Simulation summary

WMoTe4 (space group P-6m2); HSEsol; computed band gap: 1.16 eV
NaYGe₂O₆ (space group P4/mmm, tetragonal); GW (G₀W₀@PBE); computed band gap: 2.96 eV
cubic strontium titanium oxide (space group Pm3̄m, cubic), -0.75% biaxial strain parallel to (111); GW (G₀W₀@PBE); computed band gap: 3.31 eV; vs lab value: unstrained SrTiO3 (cubic perovskite, Pm-3m): band gap = 3.2 eV
silicon(IV) oxide (space group P6₄22, hexagonal), uniaxial strain ∥ [11̄00]: +2.4%, transverse dimensions constant; GGA-PBE; computed band gap: 5.39 eV; vs lab value: unstrained SiO2 (quartz, P3121): band gap = 9.0 eV (approximate)
AgCdVO₄ (space group Pnma, orthorhombic); HSE06 hybrid DFT; computed band gap: 3.45 eV
LaYC2I2 (space group Cm); SCAN; computed band gap: 0.00 eV
scandium orthoaluminate (space group R32, rhombohedral), [0001] axis strained uniaxially by +2.4%; HSE06 hybrid DFT; computed band gap: 6.35 eV
Al4Ta3C6 (space group R-3m), on the lattice of Al4Hf3C6; r2SCAN meta-GGA; computed band gap: 0.00 eV
LiCuTi₄S₈ (space group F4̄3m, cubic), [111] axis strained uniaxially by -2%; WC; computed band gap: 0.00 eV
Sn2S3Se, sheet; PW91; computed band gap: 1.08 eV
Ni₂NBr (space group P4̄m2, tetragonal), in the unit cell of Ni₂NCl; DFT-LDA; computed band gap: 0.00 eV
W6Cr7 (space group R-3m); SCAN; computed band gap: 0.00 eV
La₃YO₆ (space group Pm, monoclinic); HSE06 hybrid DFT; computed band gap: 5.34 eV
GeSi₅N₈ (space group Pm, monoclinic), [010] axis strained uniaxially by +2%; HSE06@PBE; computed band gap: 5.11 eV
Hf3ZrO8 (space group Amm2), +1.6% biaxial strain in the (001) plane; HSE06@PBE; computed band gap: 6.10 eV
K₂SrSnCl₆ (space group P4/mmm, tetragonal); GGA-PBE; computed band gap: 1.70 eV
Sn2SbS2Br3 (space group Cmc21), on the lattice of Sn2SbS2I3; GGA-PBE; computed band gap: 0.80 eV
MgZn₂O₃ (space group Imm2, orthorhombic); GLLB-SC; computed band gap: 3.43 eV; vs lab value: MgZn2O3 (alloy, P63mc): band gap = 3.99 eV (film, optical transmission)
Ti₂RuAl₃ (space group I4̄m2, tetragonal), +2.4% biaxial strain parallel to (001); DFT-LDA; computed band gap: 0.00 eV
ScAlN2 (space group P4/mmm), +2.4% biaxial strain in the (100) plane, other dimensions held; GW (G₀W₀@LDA); computed band gap: 1.74 eV
CrB-type calcium monosilicide (space group Cmcm, orthorhombic); AM05; computed band gap: 0.00 eV
InGa₃Al₄N₈ (space group Cm, monoclinic), uniaxial strain ∥ [001]: +1.5%, transverse dimensions constant; r²SCAN+D4; computed band gap: 2.46 eV
bismuth antimonide (space group R3m, rhombohedral); r2SCAN meta-GGA (remark: doubtful: so small a gap may close between the k-points); computed band gap: 0.09 eV
ZrMoS4 (space group P-6m2), +1.6% uniaxial strain along [0001], other dimensions held; DFT-LDA; computed band gap: 0.00 eV
HfZrTi₂O₈ (space group Pmmm, orthorhombic); GGA-PBE; computed band gap: 1.87 eV
InGaSe₂ (space group R3m, rhombohedral), in the unit cell of InGaS₂; r²SCAN+D3(BJ); computed band gap: 1.15 eV
RbK₅Cl₆ (space group C2/m, monoclinic), +2.25% biaxial strain parallel to (100); PBE0; computed band gap: 7.09 eV
Si5C4Sn (space group R3m); rev-vdW-DF2; computed band gap: 0.00 eV
β-Li2SO4 (space group P21/c), -3% uniaxial strain along [010]; RPBE; computed band gap: 5.88 eV
BaAlSiH (space group P3m1, trigonal), +2% biaxial strain parallel to (101̄0); GGA-PBEsol; computed band gap: 0.51 eV
zinc-blende GaP (space group F-43m); HSEsol; computed band gap: 2.19 eV; vs lab value: band gap = 2.3 eV (p-type)
AuCu₃Sn₄ (space group P2/m, monoclinic), +1.5% biaxial strain parallel to (001); GGA-PBEsol; computed band gap: 0.00 eV